Simulation summary

With GGA-PBEsol, we obtain for a (100)-oriented K2Au3 surface [Immm, orthorhombic] (7.3 Å film) a work function of 3.23 eV.

With GGA-PBEsol, we obtain for a neutral missing Bi atom (v_Bi) in a sheet of BiSbTe3 (20-atom cell) (remark: doubtful) a work function of 5.15 eV.

Measurements on FeSe (P4/nmm) find a work function of 5.05 eV (on the (001) face, by laser photoemission, on a cleaved crystal). With LDA, we obtain for a 2D form of iron selenide (FeSe) [P4/nmm, tetragonal] (1 layer) (remark: doubtful) a work function of 4.37 eV.

Calculations on a (10-10)-oriented RuIr surface [P-3m1, trigonal] (4.7 Å film) with GGA-PBE yield a work function of 4.91 eV.